When 4H-zinc monosulfide [#186] is calculated with CHGNet 0.3.0+D3(BJ) (machine-learned potential), the mean atomic volume is 20 Å^3/atom. As measured, ZnS (P63mc) has a volume of 19.81 Å³/atom (4-layer polytype, diffraction).

We ran rigid-ion Morse (force field) on BaSrTi2O6 (BST 50/50) [#99] (+0.8% axial strain in the [110] direction) and found that its mean atomic volume is 12 Å^3/atom.

When YInO3 [R3c] is calculated with MACE-MPA-0 (machine-learned potential), the mean atomic volume is 14 Å^3/atom. In the lab, YInO3 (P63cm) shows a volume of 13.86 Å³/atom (diffraction).

We ran PBE on Fe8Zr6Be15 [#225] and found that its mean atomic volume is 12 Å^3/atom.

We ran PBE on EuPdPtAs2 [P4/nmm] (+3% biaxial strain in the (001) plane) and found that its mean atomic volume is 20 Å^3/atom.

When Mo2W2Se7Te [#156] is calculated with rev-vdW-DF2, the mean atomic volume is 21 Å^3/atom.

When Na6SbBi [#187] (+1% axial strain in the [1-100] direction) is calculated with PET-MAD-S 1.6 (machine-learned potential), the mean atomic volume is 30 Å^3/atom.

We ran PBEsol on BiSbSTe2 [Cm] and found that its mean atomic volume is 30 Å^3/atom.

When ScAlO3 [Imma] is calculated with r2SCAN, the mean atomic volume is 9 Å^3/atom. When ScAlO3 (Pnma) is measured, the volume is 9.30 Å³/atom (293 K, diffraction).

We ran PET-MAD-S 1.6 (machine-learned potential) on Al2TlKF8 [#65] and found that its mean atomic volume is 13 Å^3/atom.

We ran PBEsol on cubic silicon diphosphide and found that its mean atomic volume is 15 Å^3/atom. Experiment gives it a volume of 15.36 Å³/atom (diffraction).

When SnGe [I212121] (-1.6% biaxial strain in the (001) plane) is calculated with PBEsol, the mean atomic volume is 28 Å^3/atom.